{"formula": "Nb1 O4 W1", "sg": "Cmmm, #65", "xc": "GGA-PBEsol", "density of states N(E) averaged over approximately EF ± 0.2 eV [states/eV per atom]": 0.472}
{"formula": "potassium lead tribromide (KPbBr₃)", "sg": "Amm2, #38", "xc": "HSE06@PBE", "computed band-gap energy [eV]": 2.70}
{"formula": "Hf2 S6 Zr1", "sg": "P3̄m1, #164", "case": "Cl incorporated on the S sublattice (Cl(S)) (site 1 of 3), 1 out of 24", "xc": "r2SCAN+D3(BJ)-ATM", "computed largest gap near EF [eV]": 1.166, "computed energy separation between the highest filled and lowest empty states [eV]": 0.000}
{"formula": "SrCu2Ga", "sg": "R-3m", "case": "(11-20) surface, 4.2 Å film", "xc": "PBE+D4", "computed band-gap energy [eV]": 0.00}
{"formula": "Pt2GeSi", "sg": "Pm", "xc": "GGA-PBEsol", "enthalpy of formation [eV/atom]": -0.62}
{"formula": "Hf1 Pd1 Si1(001) surface", "sg": "Pnma, #62", "case": "t_film = 15.2 Å", "xc": "GGA-PBE", "surface energy σ [J/m2]": 2.33}
{"formula": "face-centered cubic cobalt", "xc": "PW91", "density of states N(E) averaged over approximately EF ± 0.4 eV [states/eV per atom]": 1.161, "spin polarization around the Fermi energy [%]": -66.56, "maximum local spin moment [μB]": 1.662, "observed": "Co (cubic close-packed (fcc), nanocrystalline, Fm-3m): ordered moment 1.8 μB (film, 21.6 nm, for Co, 300 K, SQUID magnetometry)"}
{"formula": "beta-tin", "sg": "I4₁/amd, #141", "xc": "r²SCAN", "density of states N(E) averaged over approximately EF ± 0.4 eV [states/eV per atom]": 0.462}
{"formula": "titanium carbide (TiC)", "sg": "P6₃/mmc, #194", "xc": "GGA-PBEsol", "density of states N(E) averaged over approximately EF ± 0.4 eV [states/eV per atom]": 0.135}
{"formula": "S1 Ta1 Te1(001) surface", "sg": "I4̄m2, #119", "case": "t_film = 10.4 Å", "xc": "vdW-DF2", "workfunction [eV]": 4.95}
{"formula": "Al4 As5 Ga1(100) surface", "sg": "I4̄, #82", "case": "t_film = 13.5 Å", "xc": "GGA-PBE", "valence band maximum below the vacuum level [eV]": 4.82}
{"formula": "Hf1 Zn1 Zr1(110) surface", "sg": "I4mm, #107", "case": "t_film = 9.1 Å", "xc": "MACE-MPA-0 (machine-learned potential)", "surface energy σ [J/m2]": 1.62}
{"formula": "Ga1 Li1", "sg": "Fd3̄m, #227", "case": "neutral Ga-site vacancy (V(Ga)), 32-atom cell, Li-rich growth conditions", "xc": "GGA-PBEsol", "remark": "doubtful", "defect formation energy [eV]": -0.05}
{"formula": "WN", "sg": "P63mc", "case": "(10-10) surface, 7.6 Å film", "xc": "GGA-PBE", "nearest-neighbor distance averaged over all atoms [Å]": 1.981, "slab thickness between the outermost nuclei [Å]": 5.968, "shortest interatomic distance [Å]": 1.925}
{"formula": "Ba1 Hf1 O6 Sr1 Ti1(100) surface", "sg": "I4̄, #82", "case": "t_film = 8.5 Å", "xc": "GGA-PBEsol", "valence band maximum below the vacuum level [eV]": 6.02}
{"formula": "clausthalite (lead selenide)", "xc": "GGA-PBEsol", "lattice constant a [Å]": 6.102, "mass density [g/cm3]": 8.367, "nearest-neighbor distance averaged over all atoms [Å]": 3.051, "mean interatomic distance between lead and its 6 nearest neighbouring atoms [Å]": 3.051, "observed": "a = 6.125 Å (cubic), density 8.3 g/cm³"}
{"formula": "Al1 Au1 Ga1", "sg": "F4̄3m, #216", "xc": "revPBE", "computed band-gap energy [eV]": 0.00}
{"formula": "Hf2 S8 Sn1 Ti1", "sg": "Cm, #8", "case": "two-dimensional structure, number of layers: 1", "xc": "DFT-LDA", "orientationally averaged effective hole mass (harmonic average) [m_e]": 0.323}
{"formula": "SrSi2", "sg": "Pnma", "xc": "GGA-PBEsol", "lattice constant a [Å]": 8.455, "cell length b [Å]": 6.401, "unit-cell edge length c [Å]": 10.92}
{"formula": "Mo2 S3 Se1", "case": "two-dimensional structure", "xc": "GGA-PBEsol", "lattice constant a [Å]": 3.169, "cell length b [Å]": 5.484, "nearest-neighbor distance averaged over all atoms [Å]": 2.408, "out-of-plane distance between the outermost atoms [Å]": 3.269, "mean interatomic distance between selenium and its 3 nearest neighbouring atoms [Å]": 2.512}
{"formula": "In3GaTe2Se2", "sg": "P3m1", "case": "Bi substituting for Te (site 1 of 2), 1 in 8", "xc": "PET-OMat-S+D3(BJ) (machine-learned potential)", "ΔE_sub [eV]": 1.38}
{"formula": "O1-cobalt dioxide", "sg": "P3̄m1, #164", "xc": "r2SCAN+D3(BJ)", "lattice constant a [Å]": 2.782, "unit-cell edge length c [Å]": 4.276, "observed": "a = 2.82, c = 4.238 Å (X-ray powder diffraction)"}
{"formula": "Ge1 Si5", "sg": "P3m1, #156", "case": "neutral Si-site vacancy (V(Si)) (site 4 of 5), 24-atom cell, Ge-rich growth conditions", "xc": "PET-MAD-S 1.6 (machine-learned potential)", "defect formation energy [eV]": 3.87}
{"formula": "MgAl", "sg": "R-3m", "xc": "EAM (force field)", "volume per atom [Å³/atom]": 19.2}